Computed values

Q: What does rSCAN give for Ni<sub>3</sub>OsAl<sub>4</sub> (#229)?
A: The formation energy is -0.65 eV atom⁻¹.

Q: What does HSE06 give for SiC (P3m1)?
A: The calculated bandgap energy is 1.53 eV.
As measured, SiC (hexagonal, P63mc) has a band gap of 3.26 eV.

Task: estimate the PBEsol result for C15 Laves phase TaV<sub>2</sub> (at p = 2 GPa).
Answer: volume per atom 14.5 Å³/atom
As measured, TaV2 (Fd-3m) at ambient pressure has a volume of 15.29 Å³/atom (diffraction).

Q: What does r2SCAN give for C54 TiSi2 (Fddd) (+2% biaxial strain in the (001) plane)?
A: The volume per atom is 14.5 Å³/atom.
As measured, unstrained TiSi2 (Fddd) has a volume of 14.14 Å³/atom (diffraction).

Task: estimate the PET-MAD-S 1.6 (machine-learned potential) result for InAuCuSn (P3m1).
Answer: volume per atom 20.5 Å³/atom

Q: What does PET-MAD-S 1.6 (machine-learned potential) give for Mg<sub>2</sub>Si (#225) (+1.6% uniaxial strain parallel to [111])?
A: The strain-induced change in total energy is 1.907 meV atom⁻¹ and the uniaxial normal stress (compression negative) is 1.754 GPa.

Task: estimate the PBEsol result for zinc-blende ZnS (#216) (+0.75% uniaxial strain parallel to [111]) (remark: doubtful).
Answer: mean ε<sub>trans</sub> -0.155 %

Q: What does PBEsol give for ZrAgCuAl (#99)?
A: The volume per atom is 16.1 Å³/atom.

Task: estimate the PBEsol result for VB (#63) (at the lattice parameters of MoB).
Answer: dimensionless electron–phonon coupling λ<sub>el</sub>-ph 0.241 and electron mean free path λ (300 K) 9.221 nm

Task: estimate the PBEsol result for B2 W<sub>0.5</sub>Mo<sub>0.5</sub> (#221).
Answer: volume per atom 15.5 Å³/atom

Task: estimate the LDA result for ordered In<sub>0.5</sub>Ga<sub>0.5</sub>N (#115) (+2% (110) biaxial strain).
Answer: calculated bandgap energy 0.15 eV
Measurements on In0.5Ga0.5N (alloy, wurtzite, P63mc) find a band gap of 1.75 eV (film, 295 K, optical absorption).

Q: What does HSE06@PBE give for ordered Cs<sub>0.75</sub>Rb<sub>0.25</sub>F (#221)?
A: The calculated bandgap energy is 7.35 eV.